DFT results

cubic dimagnesium silicide by BEEF-vdW (remark: without LO-TO splitting) -> maximum zone-center phonon frequency (no LO-TO splitting) 275 cm⁻¹ [expt.: highest zone-centre phonon = 267 cm⁻¹ (at 300 K)]
pyrite-type ruthenia by PBE0 -> formation energy from the elements -0.99 eV/atom [expt.: RuO2 (tetragonal, P42/mnm): formation enthalpy = -306 kJ/mol (298 K)]
zinc-blende copper monoiodide by r2SCAN+D3 -> elastic constant C$_{33}$ 58.8 GPa, elastic constant C$_{44}$ 22.9 GPa, elastic constant C$_{66}$ 22.9 GPa [expt.: C44 = 18.2 GPa (sphalerite)]
NaI (Fm-3m) by r2SCAN meta-GGA -> polycrystalline Poisson's ratio ν 0.251, elastic constant C$_{11}$ 35.2 GPa, elastic constant C$_{12}$ 7.9 GPa, elastic constant C$_{13}$ 7.9 GPa, elastic constant C$_{33}$ 35.2 GPa, elastic constant C$_{44}$ 8.3 GPa [expt.: Poisson's ratio = 0.27 (cubic, 293 K, polycrystal average from single-crystal data), C11 = 29.3 GPa (single crystal), C12 = 9.12 GPa (cubic, single crystal), C44 = 7.4 GPa (295 K)]
MnP-type platinum monogermanide (Pnma, orthorhombic) by HSEsol -> V/N 15.9 Å³ per atom [expt.: volume = 16.08 Å³/atom (diffraction)]
dicobalt boride (I4/mcm, tetragonal) by MS2 -> local spin moment on Co 1.31 μB [expt.: ordered moment = 0.8 μB (tetragonal CuAl2-type, for Co)]
rhombohedral bismuth(III) iodide, on the r2SCAN+rVV10 structure by HISS -> calculated smallest direct gap 3.31 eV [expt.: smallest direct gap = 1.96 eV (single crystal, spectroscopic ellipsometry)]
double perovskite tricalcium tungstate by vdW-DF-cx -> a 5.509 angstrom, cell parameter along the b axis 5.805 angstrom, c-axis length 9.664 angstrom, β angle 124.45 deg [expt.: a = 5.546, b = 5.809 Å (powder X-ray diffraction, on the paper's own axes)]
potassium blue bronze (K$_3$Mo$_{10}$O$_{30}$) by MS2 -> a 18.578 angstrom, cell parameter along the b axis 7.541 angstrom, c-axis length 10.054 angstrom, β angle 118.96 deg
Ba$_4$Ag$_3$Ge$_{20}$ (Pm$\bar{3}$n, cubic) by r2SCAN meta-GGA -> formation energy from the elements -0.30 eV/atom
PdCrO$_2$ delafossite by vdW-DF2 -> V/N 12.2 Å³ per atom
platinum by DFT-LDA -> elastic constant C$_{33}$ 380 GPa, elastic constant C$_{44}$ 76.7 GPa, elastic constant C$_{66}$ 76.7 GPa [expt.: C44 = 73.4 GPa (single crystal, 300 K, inelastic X-ray scattering)]
LBO (LBO) by B3LYP -> formation energy from the elements -2.65 eV/atom [expt.: formation enthalpy = -1113.7 kcal/mol for Li2B6O10 (polycrystal, 298 K, solution calorimetry)]
trinickel tetrasulfide (Fd$\bar{3}$m, cubic) by optB86b-vdW -> magnetization M 0.00 μB/atom
AuBe5-type ZrNi5 (F-43m) by vdW-DF3-opt2 -> longitudinal velocity of sound 6.05 km/s, shear-wave speed 3.23 km/s, Debye temperature (Θ$_D$) 465 K [expt.: Debye temperature = 485 K (AuBe5 type)]
CuAl2-type iron digermanide by r2SCAN meta-GGA -> V/N 14.4 Å³ per atom
ceria (ceric oxide) by MS2 -> bulk modulus K 193 GPa [expt.: bulk modulus = 204 GPa (fluorite, 300 K)]
ReO3-type scandium(III) fluoride by rVV10 -> modulus of elasticity in shear (isotropic) 41.5 GPa, isotropic modulus of elasticity E 108 GPa, polycrystalline Poisson's ratio ν 0.305, elastic constant C$_{11}$ 242 GPa, elastic constant C$_{12}$ 17.6 GPa, elastic constant C$_{13}$ 17.6 GPa
beta-NbPt$_3$ by PBE0 -> V/N 15.5 Å³ per atom [expt.: volume = 15.35 Å³/atom (diffraction)]
CdI2-type cobaltous bromide by HSEsol, Reuss's bound, as under hydrostatic pressure -> bulk modulus K 6 GPa [expt.: bulk modulus = 24.9 GPa]
AgIO3 (Pca21) by AM05 -> V/N 15.6 Å³ per atom [expt.: volume = 15.94 Å³/atom (diffraction)]
europous oxide (Fm$\bar{3}$m, cubic) by GGA-PBEsol -> longitudinal velocity of sound 4.77 km/s, shear-wave speed 2.80 km/s, Debye temperature (Θ$_D$) 370 K [expt.: Debye temperature = 353 K]
BN (F-43m) by vdW-DF2 -> elastic constant C$_{33}$ 759 GPa, elastic constant C$_{44}$ 408 GPa, elastic constant C$_{66}$ 408 GPa [expt.: C44 = 480 GPa]
LaPd2As2 (I4/mmm) by AM05 -> a 4.276 angstrom, c-axis length 10.361 angstrom
Ti$_2$GaN MAX phase by r2SCAN+rVV10 -> bulk modulus K 176 GPa [expt.: bulk modulus = 189 GPa (powder, synchrotron XRD in a diamond anvil cell to 50 GPa)]
SrMgSnSe4 (Fdd2) by HSEsol -> V/N 28.1 Å³ per atom [expt.: volume = 28.47 Å³/atom (293 K, diffraction)]
Zn$_3$P$_2$S$_8$ (P$\bar{4}$n2, tetragonal), on the r2SCAN structure by PBE0 -> calculated E$_{gap}$ 4.19 eV [expt.: band gap = 3.12 eV (optical)]
Yb2CdS4 (Fd-3m) by revPBE+D3 -> local spin moment on Yb 0.48 μB
rock-salt europium monoselenide by revPBE -> transverse optical phonon frequency at the Γ point 123 cm⁻¹ [expt.: zone-centre TO phonon = 130 cm⁻¹ (cubic, 4.2 K, Raman scattering)]
Pb$_2$Nb$_2$O$_3$(SeO$_3$)$_4$ (C2/c, monoclinic) by vdW-DF-cx -> V/N 15.5 Å³ per atom [expt.: volume = 15.45 Å³/atom (293 K, diffraction)]
K3Cu3Th2S7 (Cmcm) by HSE06, corrected for spin-orbit coupling -> calculated E$_{gap}$ 2.42 eV [expt.: optical gap = 2.49 eV (at an unstated temperature, by optical spectroscopy)]
lead bromide fluoride (P4/nmm, tetragonal) by vdW-DF2 -> calculated smallest direct gap 2.43 eV